Computed values

Li8VO6 in R-3, +2.25% biaxial strain in the (0001) plane; PBE (remark: doubtful); spin polarisation near the Fermi level: 99.67 %
H2CoO2 in P-3m1, +0.8% biaxial strain in the (0001) plane; r2SCAN+rVV10; spin polarisation near the Fermi level: -100 %; maximum site-projected spin moment: 2.707 μ_B; E(ε) − E(0): 0.613 meV atom⁻¹; avg. in-plane stress (+ = tension): 1.401 GPa
AuAgCo2In2 in P-6m2; PBEsol (remark: not the ground state); spin polarisation near the Fermi level: -66.02 %; maximum site-projected spin moment: 1.489 μ_B
LaCoO2Te in Pmm2; PBE; spin polarisation near the Fermi level: -59.94 %; maximum site-projected spin moment: 2.026 μ_B
Co2CuAg in P3m1; LAK (remark: doubtful); spin polarisation near the Fermi level: -50.30 %
Y2MoN2O2 in P-6m2; RPBE (remark: doubtful); spin polarisation near the Fermi level: -38.31 %
TiVCSn in P3m1, on the lattice of GeVCSn; PBEsol (remark: doubtful); spin polarisation near the Fermi level: -7.44 %; maximum site-projected spin moment: 1.055 μ_B
TiSi2C2Sn in P3m1; PBE (remark: doubtful); spin polarisation near the Fermi level: 42.99 %
TiMoHf2 in Fm-3m; PBE; spin polarisation near the Fermi level: 22.61 %; G_VRH: 36.68 GPa; aggregate Young's modulus Y (VRH): 100.6 GPa; c11: 171.8 GPa; c12: 110.4 GPa; c44: 41.27 GPa
InFe2GaO6 in P-3m1, -1.5% biaxial strain in the (10-10) plane; PBE; spin polarisation near the Fermi level: -80.29 %; maximum site-projected spin moment: 2.355 μ_B; avg. in-plane stress (+ = tension): 0.855 GPa
FeCoCu in P3m1; PBEsol (remark: doubtful); spin polarisation near the Fermi level: -37.38 %
La2CoZrO6 in P4/mmm; PBEsol (remark: doubtful); spin polarisation near the Fermi level: -16.32 %; maximum site-projected spin moment: 0.267 μ_B
CsFe2Se3 in Cmcm; PBE (remark: not the ground state); spin polarisation near the Fermi level: 29.41 %; maximum site-projected spin moment: 2.605 μ_B [measured: ordered moment 1.71 μB (for Fe, at 4 K, by neutron diffraction, on a single crystal)]
Sr2TiRuO6 in I4/m; TPSS; spin polarisation near the Fermi level: -99.84 %; maximum site-projected spin moment: 1.080 μ_B
cubic Laves phase ZrFe2; PBEsol; spin polarisation near the Fermi level: -17.12 %; maximum site-projected spin moment: 1.710 μ_B [measured: ordered moment 2.11 μB (for Fe, leaving out a diffuse negative magnetisation, at 4.2 K, by polarised neutron diffraction, on a single crystal)]
NbTi3O8 in R-3m, at 2.5 GPa; PBEsol (remark: doubtful); spin polarisation near the Fermi level: 54.68 %
Mg4CePtAg2 in R-3m, -0.5% uniaxial strain along [11-20]; PBEsol; spin polarisation near the Fermi level: 63.25 %; maximum site-projected spin moment: 0.782 μ_B; E(ε) − E(0): 0.108 meV atom⁻¹; axial stress under uniaxial loading (tensile positive): -0.282 GPa
Co2SiO4 in Fd-3m; LDA; spin polarisation near the Fermi level: -99.76 %; maximum site-projected spin moment: 2.598 μ_B [measured: Co2SiO4 (orthorhombic, Pnma): ordered moment 3.3 μB (for Co, 4.2 K)]
CeAuSn in P63mc, +1% uniaxial strain along [0001]; PBEsol; spin polarisation near the Fermi level: 93.29 %; maximum site-projected spin moment: 0.862 μ_B; E(ε) − E(0): 0.507 meV atom⁻¹; axial stress under uniaxial loading (tensile positive): 0.570 GPa
Sr2RuZrO6 in P4/mmm, at 8 GPa; r2SCAN (remark: doubtful); spin polarisation near the Fermi level: -89.78 %; maximum site-projected spin moment: 1.467 μ_B
MnNiH4 in P4/mmm; vdW-DF2 (remark: doubtful: a reported test of magnetic order or of stability may not show what is said of it); spin polarisation near the Fermi level: -58.17 %; maximum site-projected spin moment: 2.955 μ_B
B2 BeCo; PBE (remark: doubtful); spin polarisation near the Fermi level: -52.08 %
CoNi2TeO6 in R3; PBEsol; spin polarisation near the Fermi level: -98.59 %; maximum site-projected spin moment: 2.487 μ_B
Sb2TaReO8 in I-4; PBE; spin polarisation near the Fermi level: 4.52 %; maximum site-projected spin moment: 0.259 μ_B